DFT results

monoclinic Li2HgSiSe3Te (space group No. 9) / DFT-PBEsol / density 4.966 g cm⁻³ / average nearest-neighbour interatomic distance 2.414 angstrom / cell parameter a 11.18 angstrom / unit-cell parameter b 8.481 angstrom / length of lattice vector c 8.563 angstrom / β (conventional cell) 91.30 deg
tiemannite (mercury selenide) / DFT-r2SCAN / density 7.855 g cm⁻³ / average nearest-neighbour interatomic distance 2.677 angstrom / cell parameter a 6.183 angstrom / minimum distance from Hg to any other atom 2.677 angstrom [experimental value: density 8.27 g/cm³ (zincblende), a = 6.08 Å]
tetragonal CrRh2Ni9 intermetallic (space group No. 123) / DFT-r2SCAN / density 9.533 g cm⁻³ / average nearest-neighbour interatomic distance 2.520 angstrom / cell parameter a 3.571 angstrom / length of lattice vector c 10.73 angstrom / mean distance d_avg of the 12 nearest atoms from the Rh site 2.531 angstrom
Heusler-type trimanganese silicide, +1% equibiaxial strain in (001) / DFT-PBEsol (remark: doubtful) / density 7.365 g cm⁻³ / average nearest-neighbour interatomic distance 2.417 angstrom / d_min(Si–first shell) 2.417 angstrom / longest Si–X distance (X = first-shell neighbor) 2.417 angstrom / ε⊥ (normal to the (001) plane) -1.087 % [experimental value: unstrained Mn3Si (low temperature form, Fm-3m): density 6.71 g/cm³ (pycnometry)]